Computed values

orthorhombic Mo3ReS8 (Imm2, No. 44), at a pressure of 1 GPa
functional: revTPSS
density of states N(E) averaged over approximately E_F ± 0.4 eV: 0.238 states/eV per atom

monoclinic Hf2TiN3 (C2/m, No. 12)
functional: AM05
density of states N(E) averaged over approximately E_F ± 0.4 eV: 0.337 states/eV per atom

delta-MoN (P63mc)
functional: optB88-vdW
density of states N(E) averaged over approximately E_F ± 0.4 eV: 0.412 states/eV per atom

trigonal Ti2Pt3Se10 (P-3m1, No. 164)
functional: GFN1-xTB (tight binding)
density of states N(E) averaged over approximately E_F ± 0.4 eV: 0.831 states/eV per atom

monoclinic HfNbSn2S8 (Cm, No. 8), (100)-plane biaxial strain: +1%, cell clamped out of plane
functional: PBE+D3(BJ)
density of states N(E) averaged over approximately E_F ± 0.4 eV: 0.217 states/eV per atom
E(ε) − E(0): 1.720 meV atom⁻¹
average of the two in-plane principal stresses (tension taken as positive): 1.434 GPa

PtPd2Ni5Si8 (Pm)
functional: DFT-PBEsol
density of states N(E) averaged over approximately E_F ± 0.4 eV: 0.276 states/eV per atom

trigonal NbWTi2Se8 (P3m1, No. 156), at a pressure of 6 GPa
functional: GFN1-xTB (tight binding)
density of states N(E) averaged over approximately E_F ± 0.4 eV: 0.829 states/eV per atom

Sb2TaMoO8 (I-4)
functional: DFT-PBE
remark: doubtful
density of states N(E) averaged over approximately E_F ± 0.4 eV: 0.183 states/eV per atom
largest on-site spin moment: 0.412 μ_B

orthorhombic zirconium diarsenide (ZrAs2) (Pnma, No. 62), [100], [010] shear strain component = +6.75%
functional: rSCAN
density of states N(E) averaged over approximately E_F ± 0.4 eV: 0.185 states/eV per atom

orthorhombic W5MoN6 (Pmm2, No. 25), [010], [001] shear strain component = +2.25%
functional: DFT-PBE
density of states N(E) averaged over approximately E_F ± 0.4 eV: 0.469 states/eV per atom
E(ε) − E(0): 1.144 meV atom⁻¹
shear stress σ_s: 1.378 GPa

tantalum disulphide (TaS2), 2D slab
functional: DFT-PBEsol
density of states N(E) averaged over approximately E_F ± 0.4 eV: 0.428 states/eV per atom
largest normal-mode wavenumber at the simulation cell's Brillouin-zone center: 375.8 1/cm

monoclinic HfZr2CN2 (C2/c, No. 15)
functional: DFT-PBEsol
density of states N(E) averaged over approximately E_F ± 0.4 eV: 0.275 states/eV per atom

monoclinic Hf4Zr4C3N5 (Cm, No. 8), [100], [010] shear strain component = +3.6%
functional: r²SCAN+SOC
density of states N(E) averaged over approximately E_F ± 0.4 eV: 0.248 states/eV per atom

orthorhombic MgAg2 (Immm, No. 71)
functional: DFT-PBE
density of states N(E) averaged over approximately E_F ± 0.4 eV: 0.303 states/eV per atom

orthorhombic Ba4BiSb (Cmcm, No. 63)
functional: DFT-PBEsol
density of states N(E) averaged over approximately E_F ± 0.4 eV: 0.553 states/eV per atom
configurational energy (I4mm ordering taken as zero): 0.572 meV atom⁻¹

tetragonal Al9PtNi2 (P4/mmm, No. 123)
functional: DFT-PBEsol
density of states N(E) averaged over approximately E_F ± 0.4 eV: 0.436 states/eV per atom

trigonal carborundum (SiC) (P-3m1, No. 164)
functional: DFT-PBE
density of states N(E) averaged over approximately E_F ± 0.4 eV: 0.196 states/eV per atom

trigonal Zr4Nb2C3N3 (P-3m1, No. 164), P-3m1 chemical order, 33% hetero-pairs
functional: WC
density of states N(E) averaged over approximately E_F ± 0.4 eV: 0.293 states/eV per atom

orthorhombic TiVSi2 (Pmm2, No. 25)
functional: TPSS
density of states N(E) averaged over approximately E_F ± 0.4 eV: 0.679 states/eV per atom

TaWS2Se2 (P3m1), +1% biaxial strain in the (0001) plane
functional: DFT-PBEsol
density of states N(E) averaged over approximately E_F ± 0.4 eV: 0.341 states/eV per atom

tetragonal NaPb5 (P-421m, No. 113)
functional: DFT (r2SCAN)
density of states N(E) averaged over approximately E_F ± 0.4 eV: 0.364 states/eV per atom

TiRu3O8 (C2/m), -3% uniaxial strain along [001]
functional: DFT-PBE
density of states N(E) averaged over approximately E_F ± 0.4 eV: 0.712 states/eV per atom

trigonal ScB2As3 (P-3m1, No. 164)
functional: PBE+D3(BJ)
density of states N(E) averaged over approximately E_F ± 0.4 eV: 0.527 states/eV per atom

orthorhombic MoReS2Te2 (Imm2, No. 44), +1.5% (001) biaxial strain
functional: DFT-PBE
remark: doubtful
density of states N(E) averaged over approximately E_F ± 0.4 eV: 0.420 states/eV per atom

trigonal ZrNbN2 (P3m1, No. 156), [11-20], [1-100] shear strain component = +4.5%
functional: DFT-PBE
density of states N(E) averaged over approximately E_F ± 0.4 eV: 0.414 states/eV per atom
E(ε) − E(0): 10.63 meV atom⁻¹
shear stress σ_s: 6.491 GPa

orthorhombic VFe7B4 (Cmm2, No. 35)
functional: revPBE
density of states N(E) averaged over approximately E_F ± 0.4 eV: 0.877 states/eV per atom
spin polarization near the Fermi level: -3.38 %
largest on-site spin moment: 1.821 μ_B

tetragonal LuMn4Al8 (I4/mmm, No. 139), at a pressure of 4 GPa
functional: optB86b-vdW
density of states N(E) averaged over approximately E_F ± 0.4 eV: 0.631 states/eV per atom

monoclinic Hf2Ta3O10 (C2/m, No. 12)
functional: DFT-PBEsol
density of states N(E) averaged over approximately E_F ± 0.4 eV: 0.469 states/eV per atom

Ni (Fm-3m), spins ferromagnetic
functional: PW91
density of states N(E) averaged over approximately E_F ± 0.4 eV: 1.496 states/eV per atom
spin polarization near the Fermi level: -64.31 %
largest on-site spin moment: 0.644 μ_B
experiment: Ni (Fm-3m): ordered moment 0.62 μB (for Ni, neutron scattering)

orthorhombic Pb3CdSn2Se6 (Cmmm, No. 65)
functional: DFT-PBEsol
remark: doubtful
density of states N(E) averaged over approximately E_F ± 0.4 eV: 0.082 states/eV per atom

orthorhombic InCuO (Cmme, No. 67)
functional: PW91
density of states N(E) averaged over approximately E_F ± 0.4 eV: 0.157 states/eV per atom

monoclinic ordered W0.75Mo0.25Si2 (C2/m, No. 12), +3% (010) biaxial strain
functional: DFT-PBE
density of states N(E) averaged over approximately E_F ± 0.4 eV: 0.160 states/eV per atom